First-principles data

Crystal	Symmetry	System	Method	Volume [Å3/atom]	experimental value
CoO₆PPb₂	Fm3̄m, #225	-	PBEsol	10.8	-
C₂H₆Zn	P2₁/c, #14	at 4 GPa	r²SCAN+D4	7.6	-
Ca₂O₇Ta₂	Fd3̄m, #227	+1% uniaxial strain along [110]	PET-OMAD-S (machine-learned potential)	12.9	unstrained Ca2O7Ta2 (Fd-3m): volume 12.67 Å³/atom (diffraction)
AgCuSnY	F4̄3m, #216	-	r²SCAN	19.7	-
Zr2TiWN4	C2/m	-	PET-OMat-S (machine-learned potential)	11.0	-
F₂O₉Pb₂Ti₄	C2/m, #12	+2% biaxial strain in the (010) plane	r²SCAN	12.8	-
Ti3MoCo2	P-3m1	-	PBEsol	13.4	-
LiRhTaTl	F4̄3m, #216	-	r²SCAN	16.0	-